Simulation summary

Crystal; Symmetry; System; measured; Method; Theoretical band gap [eV]
ordered BaS₀.₅Se₀.₅; #166; ε_[0001] = -1.6%, uniaxial; -; HSE06; 2.95
NaY₂AgSe₄; #10; under uniaxial strain of -3% in the [010] direction, other dimensions fixed; -; r²SCAN0; 3.23
ordered Ge₀.₄Si₀.₆; #74; -; -; PBEsol; 0.28
Ag2SO2; Fdd2; -; -; AM05; 0.00
Au₂AgZn; #123; -; -; HISS; 0.00
CsSnSb; #156; -; -; r2SCAN; 0.37
L10 PtMn; -; ε_[001] = +1.6%, uniaxial; unstrained PtMn (P4/mmm): band gap 0 eV (metallic, no gap); MVS; 0.00
Co₂Sn₃Pb; #42; P = 6 GPa; -; r2SCAN; 0.00